{"formula": "IrLaP", "sg": "I41md", "xc": "DFT (PBEsol)", "phonon resistivity ρph perpendicular to c at T = 300 K [μΩ cm]": 125.6, "c-axis electron-phonon resistivity at 300 K [μΩ cm]": 117.4, "electron-phonon coupling parameter": 0.910, "electron mean free path (EMFP) at 300 K [nm]": 1.804, "experimental value": "electron–phonon coupling constant 0.67 (by McMillan's formula, review quoting the group's 2014 measurements)"}